monoclinic molybdenum(IV) oxide
functional: PBE
heat of formation: -1.93 eV per atom
experimental value: formation enthalpy -587.9 kJ/mol (298 K, Kubaschewski thermochemical tables)

Pb4(BO3)2(SO4) [P21/c]
functional: LAK
heat of formation: -1.88 eV per atom

EuCdGeSe4 [Ama2]
functional: PBE0
heat of formation: -1.03 eV per atom

tetragonal triuranium silicide
functional: BEEF-vdW
heat of formation: -0.27 eV per atom
experimental value: formation enthalpy -105 kJ/mol (at 298 K, by calorimetry)

Fe2MnSi [Fm-3m]
functional: MS2
heat of formation: -0.34 eV per atom

rhombohedral MnPSe3 (manganese selenophosphate) [R-3]
functional: vdW-DF2
heat of formation: -0.25 eV per atom

monoclinic CuHgSe2O6 [P21/c]
functional: r2SCAN+U, corrected for spin-orbit coupling
heat of formation: -0.83 eV per atom

orthorhombic CdDyCsSe3 [Cmcm]
functional: optB88-vdW
heat of formation: -1.43 eV per atom